{"formula": "CrZrCN", "sg": "R3m", "xc": "r2SCAN+rVV10", "remark": "not the ground state", "electronic DOS in a window of about ±0.2 eV centered on the Fermi energy [states/eV per atom]": 0.248, "average electron speed at the Fermi level [10⁵ m/s]": 4.078, "spin polarization near the Fermi level [%]": 52.67, "largest on-site spin moment [μ_B]": 2.764}
{"formula": "VGe3", "sg": "Pm-3n", "xc": "PW91", "remark": "doubtful", "spin polarization near the Fermi level [%]": -14.56}
{"formula": "1T-germanium(IV) selenide", "sg": "P-3m1", "case": "on the lattice of SnSe2", "xc": "optB88-vdW", "remark": "without LO-TO splitting", "highest optical phonon frequency at Γ [cm⁻¹]": 233}
{"formula": "AuInO2", "sg": "P4mm", "case": "on the lattice of AuGaO2", "xc": "DFT-PBE", "electronic DOS in a window of about ±0.2 eV centered on the Fermi energy [states/eV per atom]": 0.659, "average electron speed at the Fermi level [10⁵ m/s]": 2.155}
{"formula": "CoPt2Fe", "sg": "Pmmm", "xc": "DFT-PBE", "average electron speed at the Fermi level [10⁵ m/s]": 3.067, "spin polarization near the Fermi level [%]": -59.80, "largest on-site spin moment [μ_B]": 3.005, "orientationally averaged unscreened plasma frequency [eV]": 6.079, "bulk resistivity × MFP, directional mean [10⁻¹⁶ Ω m²]": 7.631}
{"formula": "Sc2Ta2GaAs", "sg": "F222", "case": "-0.8% biaxial strain in the (010) plane", "xc": "DFT-PBE", "longest As–X distance (X = first-shell neighbor) [Å]": 2.779, "out-of-plane strain ε⊥ for the (010) orientation [%]": 0.579}
{"formula": "L12 TiZn3", "case": "on the lattice of TiPd3", "xc": "SevenNet-l3i5 (machine-learned potential)", "Voigt–Reuss–Hill shear modulus [GPa]": 35.94, "Young's modulus (Voigt–Reuss–Hill average) [GPa]": 96.20, "elastic modulus C11 [GPa]": 130.5, "elastic modulus C12 [GPa]": 83.55, "elastic modulus C44 [GPa]": 47.83, "Hill-averaged Poisson ratio": 0.338}
{"formula": "Pd3Ni3Mn2N2", "sg": "P4mm", "xc": "DFT-PBE", "lattice parameter a [Å]": 4.005, "c-axis lattice parameter [Å]": 7.909, "volumetric mass density [g/cm³]": 8.290, "average nearest-neighbor distance ⟨dNN⟩ [Å]": 2.103, "shortest N–X distance (X in the first shell) [Å]": 1.832, "longest N–X distance (X = first-shell neighbor) [Å]": 2.142}
{"formula": "TaHf4C2N3", "sg": "R-3m", "case": "+0.8% biaxial strain in the (0001) plane", "xc": "DFT (LDA)", "average volume per atom [Å³ per atom]": 11.3}
{"formula": "Hf2PtSe4Te2", "sg": "P3m1", "xc": "r2SCAN+D3(BJ)", "heat of formation [eV atom⁻¹]": -0.98}
{"formula": "LuZr", "sg": "Cm", "case": "-0.8% uniaxial strain along [010]", "xc": "PET-OMAD-S (machine-learned potential)", "average volume per atom [Å³ per atom]": 24.3}
{"formula": "InGaSTe", "sg": "Pmn21", "xc": "rSCAN", "hole eff. mass (directional harmonic avg.) [m0]": 0.364}
{"formula": "WC-type niobium(III) nitride", "sg": "P-6m2", "case": "at 10 GPa", "xc": "DFT-PBEsol", "electronic DOS in a window of about ±0.2 eV centered on the Fermi energy [states/eV per atom]": 0.118}
{"formula": "Hf3S5Se", "case": "sheet", "xc": "rev-vdW-DF2", "conduction-band effective mass [m0]": 0.42}
{"formula": "K2PbWF12", "sg": "Cmmm", "xc": "DFT-PBEsol", "remark": "doubtful: it includes the strain energy of another functional's geometry", "heat of formation [eV atom⁻¹]": -2.48}
{"formula": "Cu2SSe", "sg": "P3m1", "case": "-1% uniaxial strain along [11-20]", "xc": "rev-vdW-DF2", "average volume per atom [Å³ per atom]": 18.4}
{"formula": "GdCu5", "sg": "P6/mmm", "xc": "DFT-PBEsol", "average volume per atom [Å³ per atom]": 14.4, "expt.": "volume 14.93 Å³/atom (diffraction)"}
{"formula": "ordered In0.5Ga0.5P", "sg": "P3m1", "case": "+1.6% biaxial strain in the (0001) plane, other dimensions held", "xc": "GFN1-xTB (tight binding)", "ΔE vs. the undeformed cell [meV/atom]": 6.024, "average in-plane normal stress (+ tensile, − compressive) [GPa]": 2.429}
{"formula": "AlB3N4", "sg": "P-6m2", "case": "at 4 GPa", "xc": "GFN1-xTB (tight binding)", "average volume per atom [Å³ per atom]": 10.0}
{"formula": "Cu3In2AlO6", "sg": "C2/m", "xc": "DFT (r2SCAN)", "remark": "doubtful: it includes the strain energy of another functional's geometry", "heat of formation [eV atom⁻¹]": -1.57}
{"formula": "c-elemental silicon", "xc": "B3PW91", "calculated band gap Eg [eV]": 1.73, "expt.": "band gap 1.12 eV (diamond cubic, 300 K, absorptance spectroscopy with Tauc analysis)"}
{"formula": "ordered Ga0.5Al0.5N", "sg": "P3m1", "case": "+3% uniaxial strain along [0001]", "xc": "CHGNet 0.3.0 (machine-learned potential)", "average volume per atom [Å³ per atom]": 11.3}
{"formula": "SnGe2SiO8", "sg": "Cmmm", "case": "-1.5% uniaxial strain along [100]", "xc": "rigid-ion Morse (force field)", "average volume per atom [Å³ per atom]": 9.7}
{"formula": "MgHfH3", "sg": "Cmcm", "xc": "DFT-PBEsol", "remark": "doubtful: the k-mesh, or the interpolation on it, may be too coarse", "electronic DOS in a window of about ±0.2 eV centered on the Fermi energy [states/eV per atom]": 0.241}
{"formula": "HfSi3O8", "sg": "P-4m2", "xc": "DFT-PBEsol", "average volume per atom [Å³ per atom]": 19.8}
{"formula": "SnGeS3Se", "sg": "Ima2", "case": "+1.5% biaxial strain in the (001) plane", "xc": "PET-OMAD-S (machine-learned potential)", "ΔE vs. the undeformed cell [meV/atom]": 2.656, "average in-plane normal stress (+ tensile, − compressive) [GPa]": 1.247}
{"formula": "SrPtSb", "sg": "P-6m2", "case": "+1.5% biaxial strain in the (0001) plane, other dimensions held", "xc": "PET-OMat-S (machine-learned potential)", "lowest ω_opt(Γ) (< 0 if imaginary) [cm⁻¹]": 46.22}
{"formula": "Ta3W2C5", "sg": "C2/m", "case": "-4.5% biaxial strain in the (001) plane", "xc": "DFT-PBE", "calculated band gap Eg [eV]": 0.00}
{"formula": "SiNb2N3", "sg": "P-3m1", "case": "-2.4% biaxial strain in the (0001) plane", "xc": "DFT-PBE", "lattice parameter a [Å]": 2.792, "c-axis lattice parameter [Å]": 16.82, "volumetric mass density [g/cm³]": 7.486, "average nearest-neighbor distance ⟨dNN⟩ [Å]": 2.050, "shortest N–X distance (X in the first shell) [Å]": 1.897, "longest N–X distance (X = first-shell neighbor) [Å]": 2.198}
{"formula": "Ti2CS2", "sg": "I4/mmm", "case": "+2.25% shear strain between [110] and [001]", "xc": "rVV10", "electronic DOS in a window of about ±0.2 eV centered on the Fermi energy [states/eV per atom]": 0.355, "ΔE vs. the undeformed cell [meV/atom]": 0.353, "shearing stress [GPa]": 0.280}
{"formula": "ordered Ge0.5Sn2.5N4", "sg": "I-4", "xc": "DFT-PBE", "remark": "doubtful: the gap is so narrow that the bands may be inverted", "hole eff. mass (directional harmonic avg.) [m0]": 1.706}
{"formula": "PdPtBr4", "sg": "Pc", "xc": "DFT-PBEsol", "remark": "doubtful", "hole eff. mass (directional harmonic avg.) [m0]": 3.101}